Computed values

| Formula | Space group | Case | Theory | Remark | Result | observed |
|---|---|---|---|---|---|---|
| HfSnO4 | Pmn21, no. 31 | La substitutional on Hf, 1 in 4 | r2SCAN | doubtful: the moment doesn't fit the electron count, so bands are partly filled on this k-mesh | computed largest eigenvalue gap in the neighborhood of the Fermi level 2.807 eV; computed ε(lowest unoccupied) − ε(highest occupied) 0.000 eV | - |
| wurtzite-derived MgGeN2 | - | As substitutional on N (site 2 of 2), 1 in 16 | optB88-vdW | doubtful: it includes the strain energy of another functional's geometry | substitution energy 2.80 eV | - |
| Hf2TaNi | P4/mmm, no. 123 | (110) face, 13.2 Å film | r2SCAN+rVV10 | - | computed bandgap energy 0.00 eV | - |
| β-Y2Si2O7 | - | W substitutional on Si, 1 in 6 | r2SCAN | - | substitution energy 5.38 eV | - |
| Sc2Ga3AlN6 | Cmmm | - | PET-OMat-S (machine-learned potential) | - | Voigt–Reuss–Hill shear modulus 133.4 GPa; E_Hill 326.6 GPa; Hill-averaged Poisson ratio 0.225; polycrystalline longitudinal elastic wave velocity vl 8.252 km s⁻¹; speed of sound (shear waves, polycrystal) 4.918 km s⁻¹; ΘD (elastic) 745.1 K | - |
| GaSb | R-3m, no. 166 | (11-20) face, 8.7 Å film | LDA | - | computed bandgap energy 0.40 eV | bulk GaSb (zincblende, F-43m): band gap 0.81 eV (4 K) |
| W3RuIr2 | P4/mmm | - | r2SCAN+SOC | - | DOS within ~0.2 eV of EF 0.616 states/eV per atom | - |
| Au2Ag3Zn6 | - | (001) surface slab, about 10 Å thick (on the ordered crystal's own axes), with Hg for the outermost Au | PBEsol+D3(BJ) | doubtful | DOS within ~0.2 eV of EF 0.348 states/eV per atom | - |